According to HSE06, Fe₆C₃N₂ (#166) (4 GPa) has a theoretical band gap E_g of 0.0 eV. According to WC, MgZn₆S₇ (#160) (remark: doubtful: it includes the strain energy of another functional's geometry) has a ΔE_f of -0.9 eV atom⁻¹. At the PBEsol level, lead hafnium oxide (#99) shows a ΔE_f of -2.7 eV atom⁻¹. At the PBEsol level, LaCN₂Cl (#11) ((001) in-plane biaxial strain of -1.2%) shows a static dielectric constant of 13. At the r2SCAN level, Ca2Au2Cu3 (C2/m) (-2.4% uniaxial strain along [001]) shows a V/N of 19 Å³ per atom. According to MACE-MPA-0 (machine-learned potential), Ni2CuIn2 (P3m1) has a polycrystalline shear modulus in the Voigt-Reuss-Hill approximation of 37.26 GPa, a Young's modulus (Voigt–Reuss–Hill average) of 99.29 GPa, a C11 of 152.8 GPa, a C12 of 94.80 GPa, a C13 of 48.61 GPa and a C33 of 198.9 GPa. At the PET-OMAD-S (machine-learned potential) level, Na₂BePbP₂ (#156) ((0001) in-plane biaxial strain of -3%) shows a V/N of 20 Å³ per atom. At the r2SCAN level, UMn₂ (#63) shows a N(E) within ~0.4 eV of E_F of 1.459 states/eV per atom. In the lab, unstrained HfTe5 (Cmcm) shows a band gap of 0.01 eV (single crystal, 15 K, ARPES). According to r²SCAN+D3(BJ), hafnium pentatelluride (#63) (+3% uniaxial deformation along [001]) has a theoretical band gap E_g of 0.0 eV. According to BEEF-vdW, Hf₂Zr₂O (#123) has a C33 of 202.4 GPa, a C44 of 87.71 GPa, a Hill-averaged Poisson ratio of 0.272, a polycrystalline longitudinal sound velocity of 4.818 km s⁻¹, a transverse wave speed c_T in a polycrystalline solid of 2.697 km s⁻¹ and a θ_D from the mean sound velocity of 336.7 K. According to PBEsol+SOC, Co2LiSi (Fm-3m) (on the lattice of Co2FeSi) has a N(E) within ~0.2 eV of E_F of 0.727 states/eV per atom and a largest local magnetic moment (spin contribution) of 0.000 Bohr magnetons. At the PBEsol level, LaAgIn₅ (#123) ((001) in-plane biaxial strain of -1.5%) shows a V/N of 25 Å³ per atom. At the HSE12s level, CH4N2Se (P-421m) (remark: doubtful) shows a hole effective mass (harmonic mean over directions) of 2.256 m₀. At the PET-OMat-S (machine-learned potential) level, Co4Pt5 (I4/mmm) shows a V/N of 14 Å³ per atom. At the PBEsol level, Ga₅Al₃As₈ (#160) (-0.5% uniaxial deformation along [112̄0]) shows an effective mass of electrons of 0.05 m₀. According to HSE06, Cs₂LiNF₆ (#225) (9 GPa) has a V/N of 13 Å³ per atom.